Crystal	Symmetry	System	Method	Remark	Result	expt.
Mg₄SSeTe₂	#6	-	PBE	-	a-axis lattice constant 7.546 Å; b-axis length 4.355 Å; c 7.583 Å	-
ZnBa₂TeO₆	#139	-	PBEsol	-	a-axis lattice constant 5.758 Å; c 8.142 Å	-
zirconium germanide (Zr₅Ge₃)	#193	Ga-on-Ge substitution, 16.7% Ga doping	PBE	-	a-axis lattice constant 8.092 Å; c 5.638 Å; avg. dopant–NN distance (11 neighbors) 2.973 Å; relative change in mean atomic volume 0.443 %	-
PbTiO3	Pm	Bi substituting for Pb, 1 in 6	PBE	-	a-axis lattice constant 3.863 Å; b-axis length 3.861 Å; c 4.670 Å; avg. dopant–NN distance (4 neighbors) 2.290 Å; relative change in mean atomic volume -0.864 %	-
Au₂AgSn intermetallic	#187	Bi-on-Sn substitution, 1 of 8 replaced	LDA	doubtful	a-axis lattice constant 4.169 Å; c 5.500 Å	-
Ga3NPAs	P3m1	Se substituting for As, 1 in 4	PBEsol	-	a-axis lattice constant 3.707 Å; c 9.130 Å; avg. dopant–NN distance (4 neighbors) 2.477 Å; relative change in mean atomic volume 1.141 %	-
α-GeSe	-	-	rev-vdW-DF2	-	a-axis lattice constant 11.00 Å; b-axis length 3.891 Å; c 4.381 Å; crystal density 5.369 g/cc; nearest-neighbor distance averaged over all atoms 2.589 Å; Se–neighbour distance averaged over the 3 closest atoms 2.603 Å	a = 10.818, b = 3.833, c = 4.388 Å (powder XRD, on the paper's own axes), density = 5.6 g/cm³ (orthorhombic, 298 K)
ZnCdSeTe	#8	Al-on-Zn substitution (next to 1 Se and 3 Te), 8.33% Al doping	r2SCAN	-	a-axis lattice constant 22.58 Å; b-axis length 4.339 Å; c 7.512 Å; avg. dopant–NN distance (4 neighbors) 2.587 Å; relative change in mean atomic volume 0.876 %	-
TiPdSi2	Pmn21	-	PBEsol	-	a-axis lattice constant 3.911 Å; b-axis length 5.726 Å; c 5.041 Å	-
ordered Sn₀.₂₅Si₀.₇₅C	#215	Al-on-Sn substitution, 1 of 4 replaced	PBEsol	-	a-axis lattice constant 4.497 Å; avg. dopant–NN distance (4 neighbors) 1.987 Å; relative change in mean atomic volume -1.739 %	-
scandium indium aluminum oxide (ScInAl₂O₆)	#146	Zn-on-Al substitution (site 1 of 2), 1 of 8 replaced	PBEsol	-	a-axis lattice constant 5.127 Å; c 13.40 Å; avg. dopant–NN distance (6 neighbors) 2.059 Å; relative change in mean atomic volume 1.865 %	-
indium gallium aluminum arsenide (In₃Ga₂Al₂As₇)	#160	Te-on-As substitution (site 3 of 7), 14.3% Te doping	PBEsol	-	a-axis lattice constant 4.182 Å; c 73.52 Å; avg. dopant–NN distance (4 neighbors) 2.817 Å; relative change in mean atomic volume 5.776 %	-